According to HSE12, tetragonal S2Te (#92) has a computed electronic band gap of 2.05 eV.
According to HSE, orthorhombic Al3As4In2P (#44) (+1% biaxial strain in the (001) plane) has a computed electronic band gap of 1.90 eV.
At the HSE level, orthorhombic uranium germanide UGe2 (#65) (+1.5% biaxial strain in the (100) plane) shows a computed electronic band gap of 0.00 eV. Measurements on unstrained UGe2 (Cmmm) find a band gap of 0 eV (a metal, no gap).
According to GGA-PBEsol, monoclinic Al3In2P2Sb3 (#8) has a computed electronic band gap of 0.75 eV.